[WC] HfInIrRu (F-43m): computed band gap = 0.00 eV
[DFT-PBEsol] CaCuO2 (P4/mmm), uniaxial strain ∥ [100]: +1%: computed band gap = 0.00 eV; vs experiment: unstrained CaCuO2 (P4/mmm): band gap 1.5 eV
[SCAN+rVV10] NbPt (Amm2), ε = +1% along [001], all other strain components zero: computed band gap = 0.00 eV; vs experiment: unstrained NbPt (phase not stated): band gap 0 eV (a metal, no gap)
[vdW-DF3-opt1] Al3NbTi2 (P-6m2): computed band gap = 0.00 eV
[DFT (LDA)] AlGa2N4Sc (Amm2), ε = +1.5% along [100], all other strain components zero: computed band gap = 2.33 eV
[DFT-HSE06] RhPSe (P213): computed band gap = 1.86 eV
[WC] Ta2Zr2VN5 (P-6m2): computed band gap = 0.00 eV
[r²SCAN+rVV10] Co3NiRh2 (C2/m): computed band gap = 0.00 eV
[DFT (LDA)] tripotassium vanadate (K3VO4) (I-42m), biaxially strained by +2% in the (001) plane: computed band gap = 3.47 eV
[DFT-PBEsol] ThO2 (Fm-3m), at 3 GPa: computed band gap = 4.44 eV; vs experiment: ThO2 (fluorite (cubic), Fm-3m) at ambient pressure: band gap 5.4 eV (single crystal, spectroscopic ellipsometry)
[PBEsol+SOC] kotulskite (palladium monotelluride) (P6_3/mmc): computed band gap = 0.00 eV; vs experiment: band gap 0 eV (a metal, no gap)
[DFT-HSE06] Ag2Ba2S2Se (C2/m): computed band gap = 1.95 eV
[rev-vdW-DF2] InO4W (P2_1/c): computed band gap = 0.00 eV
[r²SCAN+SOC] NiAs-type CuSn, biaxially strained by -1% in the (0001) plane: computed band gap = 0.00 eV
[HISS] Cd3Al2Te6 (R3): computed band gap = 2.48 eV
[DFT-HSE06] NbRu2Ta2W (Cmmm), uniaxial strain ∥ [001]: -3%: computed band gap = 0.00 eV